formula; space group; theory; volume per atom [Å³/atom]; observed
tantalum niobium gallium nitride TaNb₅Ga₂N₂; Amm2; PBEsol; 14.2; -
barium strontium tin oxide BaSr₂SnO; P4/mmm; MACE-MPA-0 (machine-learned potential); 29.6; -
aluminum indium oxide AlIn₃O₄; Amm2; MACE-MPA-0+D3(BJ) (machine-learned potential); 17.0; -
Ag₂GeS₃; Cc; PET-OMAD-S (machine-learned potential); 21.5; Ag2GeS3 (Cmc21): volume 22.06 Å³/atom (diffraction)
VRh8; I4/mmm; r2SCAN; 13.6; -
cesium actinium bismuth telluride Cs₂AcBiTe₄; P2/m; MACE-MPA-0 (machine-learned potential); 44.3; -
barium strontium telluride BaSr₂Te₃; C2/c; r2SCAN+D3(BJ)+SOC; 39.1; -
CaAu2SiS4; I222; PET-OMAD-S (machine-learned potential); 22.1; -
radium strontium fluoride RaSr₂F₆; I4/mmm; r2SCAN; 17.9; -
Ca-Pd-Pt-In compound Ca₂PdPtIn₁₂; I4/mmm; r2SCAN; 25.4; -
Au2Ga2Sn; P63/mmc; OFR2; 20.0; -
FeRh4ZnSn2; P4/mmm; r2SCAN; 15.0; -
ZnAlPS; R3m; r2SCAN; 20.0; -
lithium zirconium oxide Li₂ZrO₃; Cmmm; LDA; 10.4; -
indium sulfide In₂S₃; Imm2; PBEsol; 25.7; In2S3 (R-3c): volume 21.83 Å³/atom (diffraction)
Te₄Bi₃AsCl₄; Cm; rVV10; 32.2; -